Calculated properties

We ran DFT-HSE06 on NiWO4 [P2/c] (remark: not the ground state) and found that its V/N is 10.7 Å³ per atom. Measurements on it find a volume of 10.65 Å³/atom (diffraction). When VPtS3Te [P3m1] is calculated with HISS, the net magnetic moment μ is 0.22 Bohr magnetons per atom. We ran MACE-MPA-0 (machine-learned potential) on cubic BaIn2O4 [Fd-3m] (at a pressure of 4.5 GPa) and found that its V/N is 16.3 Å³ per atom. In experiments on BaIn2O4 (P21/c) at ambient pressure, the volume is 14.68 Å³/atom (diffraction). We ran DFT-r2SCAN on orthorhombic Cd2OS [Pnma] and found that its lowest zone-center optical phonon frequency (negative if imaginary) is 31.07 cm⁻¹, its average κ_L at room temperature is 1.862 W/m-K and its Tr(κ_L)/3 at room temperature with zero isotopic mass variance is 1.873 W/m-K. We ran MACE-MPA-0 (machine-learned potential) on rhombohedral ordered ScGa0.5Al1.5 [R-3m] and found that its formation energy per atom is -0.51 eV atom⁻¹. We ran DFT-r2SCAN on chalcopyrite zinc tin arsenide (remark: without LO-TO splitting) and found that its maximum zone-center phonon frequency (no LO-TO splitting) is 236 cm⁻¹. When Fe2BiSbO8 [Immm] is calculated with r²SCAN+rVV10 (remark: not the ground state), the formation energy per atom is -1.44 eV atom⁻¹. When orthorhombic GeInY2 [Amm2] is calculated with r²SCAN+SOC, the V/N is 25.4 Å³ per atom. We ran DFT (LDA) on cubic RhRu6Ti [Fm-3m] and found that its electronic density of states near the Fermi level (within about 0.2 eV) is 1.001 states/eV per atom. We ran DFT-HSE06 on monoclinic Cd2O8Zr3 [C2/m] (-0.8% [001] uniaxial strain) and found that its calculated bandgap energy is 4.84 eV. We ran DFT-HSE06 on RuFeO3 [Amm2] (remark: not the ground state; doubtful) and found that its net magnetic moment μ is 0.80 Bohr magnetons per atom. When orthorhombic Cr3Ir2NiZr6 [Cmmm] is calculated with PBEsol+DMFT, the maximum long-time d-shell magnetic moment in the paramagnetic phase is 1.247 μB, the largest instantaneous d-shell magnetic moment is 2.345 μB and the quasiparticle mass enhancement is 1.869. When tetragonal CoGa4Ge4Ni3 [I-42m] is calculated with PET-OMat-S (machine-learned potential), the V/N is 14.8 Å³ per atom. We ran DFT-r2SCAN on monoclinic ordered Ba0.75Sr0.25C2 [C2] and found that its one-third of the trace of the high-frequency dielectric tensor is 3.385 and its isotropically averaged refractive index n(λ → ∞) is 1.840. We ran DFT-HSE06 on monoclinic GeNb2O8Sr [C2/m] (ε_biax = -3% in the (001) plane) and found that its calculated direct gap E_g,dir is 5.923 eV, its strain energy per atom is 11.00 meV atom⁻¹ and its half-trace of the in-plane stress tensor (compression negative) is -3.816 GPa. When Ag2Ni3As [R-3m] is calculated with DFT-PBEsol, the electrical resistivity at 300 K is 24.2 μΩ·cm.